Simulation summary

Within DFT-PBEsol, Li2CuAgF4 [P-6m2] (superlattice period 1 + 1) is found to have a DOS within ~0.4 eV of E_F of 0.267 states/eV per atom.
Within WC, wurtzite gallium antimonide (remark: doubtful: it includes the strain energy of another functional's geometry) is found to have an enthalpy of formation of -0.1 eV per atom. Experimentally, GaSb (F-43m) has a formation enthalpy of -41.9 kJ/mol.